Computed values

[r2SCAN meta-GGA] Ni3Li [I4/mmm]: density of electronic states g(E) within roughly 0.2 eV on either side of the Fermi level = 0.674 states/eV per atom, spin polarization around the Fermi energy = -66.69 %, maximum site-projected spin moment = 0.574 μ_B
[GGA-PBEsol] Ir2NbGe2 [#139], on the lattice of Co2NbGe2: density of electronic states g(E) within roughly 0.2 eV on either side of the Fermi level = 0.444 states/eV per atom
[SevenNet-0 (machine-learned potential)] CoRuAl6 [#160]: ΔEf = -0.10 eV atom⁻¹
[GGA-PBEsol] MnPt2Co [#139] (remark: not the ground state): isotropic aggregate VP = 4.668 km/s, S-wave velocity of the polycrystalline material = 2.591 km/s, θD^el = 362.4 K
[GGA-PBEsol] Zr2NbGe2 [#127] (remark: without LO-TO splitting): highest Γ-point phonon frequency = 288 cm^-1
[PBEsol+D3(BJ)] body-centered cubic P (remark: doubtful: it includes the strain energy of another functional's geometry): structural energy difference relative to the R-3m form = 444.4 meV atom⁻¹
[r2SCAN meta-GGA] TaRu2Al2Ge [#139]: mass per unit volume = 9.876 g/cc, average distance from each atom to its closest neighbor = 2.575 Å, a = 4.221 Å, c lattice constant = 19.24 Å, average nearest-neighbor distance at the 8-coordinate Ru site = 2.556 Å
[GGA-PBEsol] MgHg2Be2S5 [#119]: lowest q = 0 optical phonon frequency ν_opt (minus sign if imaginary) = 21.36 cm^-1
[LDA (VWN)] wurtzite CdS [P63mc], +2% biaxial strain in the (10-10) plane: calculated direct band gap = 0.785 eV; vs measured: unstrained CdS (P63mc): band gap 2.5 eV (298 K)
[HSE06 hybrid DFT] CuNb2O6 [#136]: a = 4.775 Å, c lattice constant = 8.961 Å, mass per unit volume = 5.612 g/cc, average distance from each atom to its closest neighbor = 1.972 Å; vs measured: CuNb2O6 (phase not stated): density 5.6 g/cm³
[GGA-PBEsol] FeSn [#12], spins ferromagnetic: average volume per atom = 16.6 Å3/atom; vs measured: FeSn (P6/mmm): volume 18.15 Å³/atom (diffraction)
[MS-PBEl] HfNb2Cu [P4/mmm]: density of electronic states g(E) within roughly 0.2 eV on either side of the Fermi level = 0.881 states/eV per atom
[r2SCAN+rVV10] GeSnS2Te2 [#164]: ΔEf = -0.08 eV atom⁻¹
[HSE06 hybrid DFT] LiZrCoSi [F-43m]: bulk modulus = 157 GPa
[r2SCAN+SOC] ordered MnSn0.5Ge0.5 [#107]: average volume per atom = 14.9 Å3/atom
[r2SCAN+D3(BJ)-ATM] CaCu2O3 [#59], -1% biaxial strain in the (001) plane: density of electronic states g(E) within roughly 0.4 eV on either side of the Fermi level = 0.272 states/eV per atom, total energy per atom referenced to zero strain = 1.455 meV atom⁻¹, mean in-plane stress σ∥ (positive = tensile) = -2.023 GPa
[HSE12] TiNiAl4 [#2] (remark: doubtful: it includes the strain energy of another functional's geometry): E − E(F222 ordering) = -112.8 meV atom⁻¹
[vdW-DF-cx] 1T''-VTe2, -1% biaxial strain in the (010) plane: calculated band gap = 0.00 eV
[r2SCAN meta-GGA] LiZrRhGe [#216]: average volume per atom = 15.1 Å3/atom
[r2SCAN meta-GGA] TaMoAuAl5 [#25], -0.5% biaxial strain in the (100) plane: density of electronic states g(E) within roughly 0.2 eV on either side of the Fermi level = 0.291 states/eV per atom, total energy per atom referenced to zero strain = 0.603 meV atom⁻¹, mean in-plane stress σ∥ (positive = tensile) = -1.206 GPa
[HISS+SOC] RhPt2Cu4Ni [#139]: density of electronic states g(E) within roughly 0.2 eV on either side of the Fermi level = 0.564 states/eV per atom
[r2SCAN meta-GGA] Hf2CrMn3 [R-3m], +2.4% biaxial strain in the (10-10) plane, other dimensions held (remark: doubtful): net spin moment = 0.54 μ_B/atom
[HSE06 hybrid DFT] AlGa4NSb4 [#160]: average volume per atom = 25.1 Å3/atom
[evGW0@r2SCAN] spinel-type Li2MoO4: calculated band gap = 6.83 eV